Calculated properties

* gallium monoxide (space group No. 62): HSE theoretical smallest valence-to-conduction band separation at the same k-point 3.68 eV
* GdIn₃O₆ (space group No. 24): r²SCAN theoretical smallest valence-to-conduction band separation at the same k-point 2.16 eV
* AlIn₂MnO₆ (space group No. 187): HSE theoretical smallest valence-to-conduction band separation at the same k-point 2.59 eV
* CMgO₅Si (space group No. 4): r2SCAN+rVV10 theoretical smallest valence-to-conduction band separation at the same k-point 5.51 eV
* O₄RuZr (space group No. 109): r2SCANh theoretical smallest valence-to-conduction band separation at the same k-point 1.37 eV, D_calc 6.07 g cm⁻³, formation energy with respect to competing phases 113 meV atom⁻¹
* S₆Sc₂SrTi (space group No. 162): r²SCAN theoretical smallest valence-to-conduction band separation at the same k-point 1.32 eV
* HfMnO₃ (space group No. 148): HSE theoretical smallest valence-to-conduction band separation at the same k-point 4.96 eV
* silica (space group No. 230): r2SCAN0 theoretical smallest valence-to-conduction band separation at the same k-point 8.75 eV, D_calc 2.33 g cm⁻³, formation energy with respect to competing phases 12 meV atom⁻¹ [observed: SiO2 (P42/mnm): optical gap 8.75 eV (single crystal, 290 K, optical absorption threshold); SiO2 (hexagonal quartz-like): density 2.65 g/cm³]
* BaSrTc2O6 (space group I4/mmm): HSE theoretical smallest valence-to-conduction band separation at the same k-point 2.86 eV, D_calc 6.79 g cm⁻³, formation energy with respect to competing phases 9 meV atom⁻¹
* AlCuMgTe₃ (space group No. 14): r2SCAN+rVV10 theoretical smallest valence-to-conduction band separation at the same k-point 0.96 eV
* Al₆O₁₈Sr₇Zr (space group No. 148): HSE theoretical smallest valence-to-conduction band separation at the same k-point 5.09 eV
* CaGaO₄Sc (space group No. 14), ISPIN = 1: r2SCAN+U theoretical smallest valence-to-conduction band separation at the same k-point 4.75 eV
* GeSe2S (space group Pna21): HSEsol theoretical smallest valence-to-conduction band separation at the same k-point 2.54 eV, D_calc 4.19 g cm⁻³, formation energy with respect to competing phases 28 meV atom⁻¹
* GeN₃W (space group No. 194), ISPIN = 1: r²SCAN theoretical smallest valence-to-conduction band separation at the same k-point 1.70 eV
* Ba₂KNaSi₁₆Sr₅ (space group No. 1), ISPIN = 1: r²SCAN theoretical smallest valence-to-conduction band separation at the same k-point 1.01 eV
* Al₂BeLiSb₃ (space group No. 173): HSE theoretical smallest valence-to-conduction band separation at the same k-point 1.73 eV